Computed values

When TlSe (space group P6$_{3}$/mmc) (started as wurtzite) is calculated with r2SCAN meta-GGA, the mean atomic volume is 33.4 Å³ per atom. When TlSe (I4/mcm) is measured, the volume is 28.02 Å³/atom (diffraction). We ran MACE-MPA-0 (machine-learned potential) on RuPdSi$_{2}$ (space group Pmn2$_{1}$) and found that its mean atomic volume is 14.2 Å³ per atom. When ZrMoS$_{4}$ (space group P$\bar{6}$m2) is calculated with rev-vdW-DF2, the mean atomic volume is 20.0 Å³ per atom. When cubic KTaO$_{3}$ is calculated with DFT (PBE), the mean atomic volume is 13.0 Å³ per atom. In the lab, it shows a volume of 12.69 Å³/atom (298 K, diffraction). We ran DFT (PBE) on SrZnOS (space group R3m) (at 4 GPa) and found that its mean atomic volume is 17.2 Å³ per atom. When hcp Au (space group P6$_{3}$/mmc) is calculated with DFT-LDA, the mean atomic volume is 16.9 Å³ per atom. Measurements on it find a volume of 17.77 Å³/atom (diffraction). When Co$_{2}$P (space group Fm$\bar{3}$m) is calculated with DFT (PBE), the mean atomic volume is 11.5 Å³ per atom. Experiment gives Co2P (Pnma) a volume of 10.92 Å³/atom (diffraction). We ran PBE+U on Li$_{4}$Cr$_{3}$AlO$_{8}$ (space group C2) and found that its mean atomic volume is 9.0 Å³ per atom. When ReO3-type AlF$_{3}$ (started as Pm-3m) is calculated with PW91, the mean atomic volume is 12.1 Å³ per atom. As measured, AlF3 (R-3c) has a volume of 10.90 Å³/atom (diffraction). We ran rev-vdW-DF2 on HfSnO$_{4}$ (space group Cmmm) (+2% uniaxial strain along [100]) and found that its mean atomic volume is 12.8 Å³ per atom. We ran DFT (PBE) on PbSn4Te5 (space group I4/mmm) and found that its mean atomic volume is 34.0 Å³ per atom. We ran DFT (PBE) on CaMgFeH$_{6}$ (space group F$\bar{4}$3m) and found that its mean atomic volume is 8.4 Å³ per atom. When ordered Sn$_{0.5}$Ge$_{0.25}$Si$_{0.25}$O$_{2}$ (space group C2) (-3% uniaxial strain along [100]) is calculated with RPBE, the mean atomic volume is 17.0 Å³ per atom. We ran spline MEAM (force field) on β-Ta (space group P4$_{2}$/mnm) (-3% uniaxial strain along [001]) and found that its mean atomic volume is 18.4 Å³ per atom. In the lab, unstrained Ta (P-421m) shows a volume of 18.44 Å³/atom (295 K, diffraction). When ordered AlP$_{0.6}$As$_{0.4}$ (space group R3m) (-1% uniaxial strain along [0001]) is calculated with MACE-MPA-0 (machine-learned potential), the mean atomic volume is 21.6 Å³ per atom. We ran rigid-ion Morse (force field) on ordered Ba$_{0.5}$Ca$_{0.5}$TiO$_{3}$ (space group P4/mmm) (+1% biaxial strain in the (001) plane) and found that its mean atomic volume is 12.2 Å³ per atom. When thortveitite-type In$_{2}$Si$_{2}$O$_{7}$ is calculated with DFT (PBEsol), the mean atomic volume is 12.0 Å³ per atom. Experimentally, In2Si2O7 (C2/m) has a volume of 11.89 Å³/atom (300 K, diffraction). We ran PET-OMat-S (machine-learned potential) on Co$_{2}$OTe (space group P3m1) (+2.4% uniaxial strain along [11-20]) (remark: doubtful: it relaxed to a cell whose proportions differ from the given one's by over 8%) and found that its mean atomic volume is 17.4 Å³ per atom. When SnSi7C8 (space group R3m) is calculated with DFT (PBEsol), the mean atomic volume is 11.0 Å³ per atom. When SnO2 (space group P42/nmc) is calculated with SevenNet-l3i5 (machine-learned potential), the mean atomic volume is 11.9 Å³ per atom. Measurements on SnO2 (P42/mnm) find a volume of 11.92 Å³/atom (diffraction). We ran SevenNet-0 (machine-learned potential) on TiSi$_{2}$O$_{6}$ (space group C2) (at 10 GPa) and found that its mean atomic volume is 11.6 Å³ per atom. When ordered Ba$_{0.5}$Ca$_{0.5}$HfO$_{3}$ (space group Amm2) is calculated with TPSS, the mean atomic volume is 14.2 Å³ per atom. When Au$_{2}$In$_{3}$Sn (space group R3m) is calculated with DFT (PBEsol), the mean atomic volume is 23.7 Å³ per atom. We ran PET-OMat-S (machine-learned potential) on Ru2CoRh (space group Pmm2) (remark: not the ground state) and found that its mean atomic volume is 13.1 Å³ per atom.